Computed values

Q: What does HSE06 hybrid DFT give for hexagonal ordered Zr0.5Ti0.5As (space group P-6m2, #187)?
A: The calculated bandgap is 0.00 eV.

Q: What does HSE06 hybrid DFT give for hexagonal Lu3ScB8 (space group P6/mmm, #191) ((11-20) in-plane biaxial strain of +1%)?
A: The calculated bandgap is 0.00 eV.

Task: estimate the HSE12 result for LaSe2 (space group C2/m).
Answer: calculated bandgap 2.27 eV
Measurements on LaSe2 (P21/c) find a band gap of 1.06 eV (film, optical transmission).

Q: What does HSEsol give for Rh2PdAuNi4Ge4 (space group I4mm)?
A: The calculated bandgap is 0.00 eV.

Task: estimate the HISS result for tetragonal CaAgCuSi2 (space group I-4m2, #119) (P = 3 GPa).
Answer: calculated bandgap 0.00 eV

Q: What does HSE06 hybrid DFT give for trigonal SrCaNI (space group P-3m1, #164)?
A: The calculated bandgap is 3.00 eV.

Task: estimate the HISS result for orthorhombic TiNiAl2 (space group Cmcm, #63).
Answer: calculated bandgap 0.00 eV

Task: estimate the vdW-DF2 result for tetragonal ordered Cs0.5Rb0.5CaAs0.5Sb0.5 (space group P4mm, #99).
Answer: calculated bandgap 1.22 eV